DFT results

Pt4Se3S5 (space group P3m1)
functional: HSE06+D3(BJ)
remark: doubtful: it relaxed to a cell whose proportions differ from the given one's by over 8%
calculated smallest direct gap: 0.715 eV

GaAlB₂N₄ (space group R3m), +1% (0001) biaxial strain
functional: PET-OMAD-S (machine-learned potential)
volume: 8.5 Å³ per atom

GaAlNP (space group R3m), +1% (0001) biaxial strain
functional: DFT (PBEsol)
lowest optical phonon at the zone centre (negative if imaginary): 115.5 cm⁻¹

MgGa (space group Pm3̄m)
functional: HISS
density of states within about 0.2 eV of the Fermi level: 0.310 states/eV per atom
mean Fermi velocity: 16.15 10⁵ m/s

SnO₂ (space group Ibam), at a pressure of 6 GPa
functional: PBEsol+D3(BJ)
remark: without LO-TO splitting
top optical phonon: 677 cm⁻¹
measured: SnO2 (rutile (cassiterite), P42/mnm) at ambient pressure: highest zone-centre phonon = 773 cm⁻¹ (Raman)

Bi₂OS₂ (space group C2/m)
functional: r2SCAN+rVV10
remark: doubtful: it includes the strain energy of another functional's geometry
energy of formation: -0.77 eV per atom

In₂Ga₅P₇ (space group R3m)
functional: hybrid DFT (HSE06)
mean electron mass: 0.18 electron masses

Li₂LaAlO₄ (space group I4̄2m)
functional: DFT (r2SCAN)
static permittivity: 13.5

Pt₂Cu₅Ni (space group I4/mmm), +2% biaxial strain in (100), no Poisson relaxation
functional: DFT (r2SCAN)
mean distance to the nearest neighbour: 2.591 Å
shortest distance from Cu to its first shell of neighbours: 2.591 Å
longest distance from Cu to its first shell of neighbours: 2.643 Å

BaMn2P2 (space group P-3m1)
functional: DFT (r2SCAN)
remark: doubtful: it relaxed to a cell whose proportions differ from the given one's by over 8%; without LO-TO splitting
top optical phonon: 271 cm⁻¹

BaCa₂PSb (space group P4mm)
functional: PET-MAD-S 1.6 (machine-learned potential)
energy of formation: -1.24 eV per atom

LuNiSiN (space group P4/nmm)
functional: SevenNet-l3i5 (machine-learned potential)
bulk modulus: 157 GPa

ZnIn₂SiN₄ (space group I4̄2m)
functional: DFT (r2SCAN)
volume: 12.7 Å³ per atom

Hf₄AlSiC₂ (space group P6̄m2)
functional: MACE-MPA-0 (machine-learned potential)
remark: without LO-TO splitting
top optical phonon: 460 cm⁻¹

GaAlS₂Se (space group Cm), -0.5% (100) biaxial strain
functional: PET-OMAD-S (machine-learned potential)
lowest optical phonon at the zone centre (negative if imaginary): 74.88 cm⁻¹

GaRh₃ (space group I4/mmm)
functional: optB88-vdW
volume: 14.1 Å³ per atom

Sn₂O₃ (space group R3̄), +2.4% biaxial strain in (0001), no Poisson relaxation
functional: rVV10
lowest optical phonon at the zone centre (negative if imaginary): 104.7 cm⁻¹

K₃ZnF₆ (space group P1̄), -3% (001) biaxial strain
functional: DFT (PBEsol)
volume: 15.9 Å³ per atom

Ga₂AsTe (space group R3̄m)
functional: DFT (PBEsol)
density of states within about 0.2 eV of the Fermi level: 0.332 states/eV per atom
mean Fermi velocity: 9.373 10⁵ m/s
shear modulus (Hill average): 36.39 GPa
Young's modulus (Hill average): 93.03 GPa
elastic constant C11: 118.2 GPa
elastic constant C12: 41.64 GPa

NaLiSnO₃ (space group C2)
functional: SevenNet-0 (machine-learned potential)
volume: 14.0 Å³ per atom

Lu₃AlC (space group Pm3̄m), lattice parameters set to Y₃AlC values
functional: DFT (PBEsol)
remark: without LO-TO splitting
top optical phonon: 343 cm⁻¹

Zr₅TaAu₂ (space group P4̄m2)
functional: BEEF-vdW
density of states within about 0.2 eV of the Fermi level: 0.942 states/eV per atom

CsK₂I₃ (space group P3̄m1)
functional: PET-MAD-S 1.6+D3(BJ) (machine-learned potential)
volume: 46.9 Å³ per atom

MgYZn₂Al (space group I4̄m2)
functional: PET-OMat-S (machine-learned potential)
energy of formation: -0.31 eV per atom

Sc₄PAsBi₂ (space group P2/m)
functional: PET-OMat-S (machine-learned potential)
volume: 23.2 Å³ per atom

Ba₂SrTi₃O₉ (space group P3m1)
functional: MACE-MPA-0 (machine-learned potential)
lowest optical phonon at the zone centre (negative if imaginary): 92.73 cm⁻¹

In₃GaAl₂N₆ (space group P3m1), -2.4% (0001) biaxial strain
functional: AM05
energy relative to the unstrained cell: 15.48 meV/atom
mean in-plane stress, positive in tension: -8.040 GPa

NaLiZrSe3 (space group C2/m)
functional: LAK
remark: doubtful: it includes the strain energy of another functional's geometry
energy of mixing from Na2ZrSe3 and Li2ZrSe3 in the C2/m structure: 0.800 meV/atom

MgGeSe₂ (space group P3̄m1)
functional: DFT (r2SCAN)
lowest optical phonon at the zone centre (negative if imaginary): 50.45 cm⁻¹

CaTlSeI (space group R3m)
functional: DFT (LDA)
volume: 31.0 Å³ per atom

BaFe₂SbAs (space group I4mm)
functional: DFT (r2SCAN)
remark: doubtful: the cells may be in different spin or electronic states, so their differences needn't come from the stated change
lowest optical phonon at the zone centre (negative if imaginary): 89.90 cm⁻¹

InHBrI (space group R3m), lattice parameters set to YHBrI values
functional: r2SCAN+D3(BJ)
remark: without LO-TO splitting
top optical phonon: 901 cm⁻¹